DFT results

Ni on the Li site (NiLi) in Cl6Li2Os (space group R-3) (1 out of 8) was studied in r2SCAN+rVV10 (remark: doubtful), where its highest spin magnetic moment among all atomic sites equals 1.584 μB.
Within DFT (r2SCAN), a neutral vacancy on the In sublattice (VIn) (12-fold site) in CaIn7Ir2 (space group I4/mmm) (supercell of 30 atoms) is found to have a density of states N(E) averaged over approximately EF ± 0.4 eV of 0.509 states/eV per atom.
tetragonal perovskite O3PbTi was studied in DFT-PBEsol (remark: doubtful: it relaxed to a cell whose proportions differ from the given one's by over 8%), where its median optical transition energy E_med equals 5.653 eV.
Within r2SCAN+rVV10, the (010) surface of Cs2Cd2SPo2 (space group C2/m) (4.7 Å film) is found to have an E_vac − E_VBM of 4.72 eV.
Within WC, a (11-20) film of Hf3TiP4 (about 7 Å thick) is found to have an E_vac − EF of 3.95 eV.
the AlNiS2(110) surface (space group I-42d) (5.5 Å thick layer) was studied in DFT (r2SCAN), where its E_vac − E_VBM equals 5.08 eV.
The (101) surface of LaSc2In3 (space group P4/mmm) (10.3 Å film) was studied in DFT (r2SCAN), where its E_vac − EF equals 3.46 eV.
Au2Pd5Te (space group C2/m) was studied in DFT-PBEsol, where its density of states N(E) averaged over approximately EF ± 0.4 eV equals 0.658 states/eV per atom.
AlLi2Pd6Pt3 (space group C2/m) was studied in DFT (r2SCAN), where its density of states N(E) averaged over approximately EF ± 0.4 eV equals 0.731 states/eV per atom, its G_VRH equals 53.83 GPa, its Young's modulus (Voigt–Reuss–Hill average) equals 145.9 GPa, its formation energy referenced to the P4/mmm phases of LiPtPd2 and AlPtPd2 equals 1.545 meV per atom, its Poisson's ratio (Voigt–Reuss–Hill average) equals 0.356 and its longitudinal acoustic velocity (polycrystalline average) equals 4.442 km/s.
Within DFT (r2SCAN), a neutral vacancy on the Ru sublattice (VRu) in Ga3RuZr2 (space group P6_3/mmc) (supercell of 36 atoms) is found to have a density of states N(E) averaged over approximately EF ± 0.4 eV of 0.687 states/eV per atom.
Ge2HfZr (space group Pmc2_1) was studied in hybrid DFT (HSE06), where its density of states N(E) averaged over approximately EF ± 0.4 eV equals 0.228 states/eV per atom.
Within hybrid DFT (HSE06), Fe3Al2Si3 (space group P-1) is found to have a theoretical largest eigenvalue gap in the neighborhood of the Fermi level of 0.989 eV and a theoretical ε(lowest unoccupied) − ε(highest occupied) of 0.989 eV. When Fe3Al2Si3 (P-1) is measured, the band gap is 0.18 eV (polycrystal, Arrhenius plot of resistivity).
AuNTi3 (space group Cmcm) was studied in vdW-DF, where its density of states N(E) averaged over approximately EF ± 0.4 eV equals 0.795 states/eV per atom.
Pb on the In site (PbIn) (6-fold site) in In3Ni (space group P4_2/mnm) (1 out of 24) was studied in optPBE-vdW, where its density of states N(E) averaged over approximately EF ± 0.4 eV equals 0.500 states/eV per atom.
Within hybrid DFT (HSE06), the (11-20) surface of Na2CdSTe (space group P3m1) (9.1 Å film) is found to have a γ_surf of 0.31 J m-2.
Within PET-OMat-S (machine-learned potential), the MoTa5(10-10) surface (space group P-3m1) (15.9 Å thick layer) is found to have a γ_surf of 2.67 J m-2.
The (100) surface of Ti2MoAl3 (space group Cmmm) (6.1 Å film) was studied in DFT-PBEsol, where its theoretical band gap Eg equals 0.00 eV.
Within DFT (r2SCAN), a 2D sheet of Ge8S3SeTe4 (remark: doubtful: it includes the strain energy of another functional's geometry) is found to have a mixing enthalpy ΔH_mix with respect to Ge2SeTe and Ge2STe in the same 2D structure of -0.577 meV per atom.
Within DFT (r2SCAN), the (11-20) surface of MnHgSe2 (space group R-3m) (10.0 Å film) is found to have a γ_surf of 0.44 J m-2.
Within DFT-PBEsol, the CdInLiSe3(010) surface (space group Cm) (10.5 Å thick layer) is found to have a conduction band minimum below the vacuum level of 4.22 eV.
Cs2Ca2PAs (space group P4mm) was studied in DFT-PBEsol, where its ΔHf equals -0.86 eV/atom.
Within PET-OMat-S (machine-learned potential), a neutral vacancy on the N sublattice (VN) in C3Hf6N2O (space group P-1) (36-site supercell, all Δμ = 0 relative to the elemental phases) is found to have an E_form of 3.37 eV.
Within DFT (r2SCAN), Ag on the Cu site (AgCu) (7-fold site) in Cu3Ge2Sr (space group P6_3/mmc) (1 out of 18) is found to have a density of states N(E) averaged over approximately EF ± 0.4 eV of 0.378 states/eV per atom.
Sn on the As site (SnAs) (site 2 of 6) in As6GaIn6P (space group Cm) (1 out of 18) was studied in hybrid DFT (HSE06) (remark: doubtful: it includes the strain energy of another functional's geometry), where its energy of substitution equals 1.85 eV.